[PET-MAD-S 1.6 (machine-learned potential)] CaLaAgSe₃ (space group P2₁/m): average volume per atom = 27 Å3/atom
[DFT (LDA)] SrPbHf₂O₆ (space group Imm2), ε_biax = +1.5% in the (100) plane: calculated minimum direct band gap = 3.645 eV
[DFT-PBEsol] U₃ReO₁₂ (space group Im3̄m): magnetic moment = 0.0 μB per atom
[DFT-PBEsol] BaSrIn4O8 (space group P-31m): effective mass of electrons = 0.25 m_e
[rev-vdW-DF2] KOsOCl₄ (space group C2/m), +1.6% axial strain along [010] at fixed cross-section: magnetic moment = 0.1 μB per atom
[EAM (force field)] Ta₃W₂Co (space group Cmmm): lowest optical-branch frequency at the BZ center (negative for an imaginary mode) = 63.90 1/cm
[MACE-MPA-0 (machine-learned potential)] FePdNi (space group I4mm): θD from elastic constants = 382.0 K
[DFT-PBEsol] Re₂Ag (space group Fmmm) (remark: without LO-TO splitting): ω_max(Γ) = 209 1/cm
[hybrid DFT (HSE06)] CrGa3 (space group I4/mmm) (remark: not the ground state; doubtful): average volume per atom = 16 Å3/atom
[DFT (r2SCAN)] Ir₃Pt₄ (space group Imm2): crystallographic density Dx = 21.73 g/cm3, mean nearest-neighbour distance = 2.717 Å, lattice parameter a = 2.765 Å, b-axis length = 3.876 Å, unit-cell parameter c = 19.35 Å, average distance from the Pt site to its 12 nearest neighbors = 2.766 Å
[DFT (LDA)] Pd₂In₃ (space group P3̄m1): average DOS within approximately ±0.2 eV of the Fermi level = 0.303 states/eV per atom
[DFT (r2SCAN)] BaBiCuSe₃ (space group Cmcm) (remark: doubtful): effective mass of electrons = 0.28 m_e
[hybrid DFT (HSE06)] Sr₃Al₃Si₂SbO₁₄ (space group P321), biaxially strained by +1.5% in the (0001) plane, cell otherwise fixed: calculated minimum direct band gap = 5.867 eV, strain energy = 4.060 meV atom⁻¹, average of the two in-plane principal stresses (tension taken as positive) = 3.478 GPa
[hybrid DFT (HSE06)] W₂CrS₄Se₂ (space group P3m1): calculated energy band gap = 1.1 eV
[DFT-PBEsol] Al8P5As3 (space group Amm2), on the lattice of Al8P5Sb3: S-wave velocity of the polycrystalline material = 3.962 km/s, θD from elastic constants = 455.0 K
[DFT (r2SCAN)] Cu₂GaAlO₄ (space group P3̄m1), ε_biax = +0.8% in the (0001) plane: calculated energy band gap = 1.7 eV [lab value: unstrained CuAl0.5Ga0.5O2 (alloy, R-3m): band gap = 2.84 eV (optical absorption)]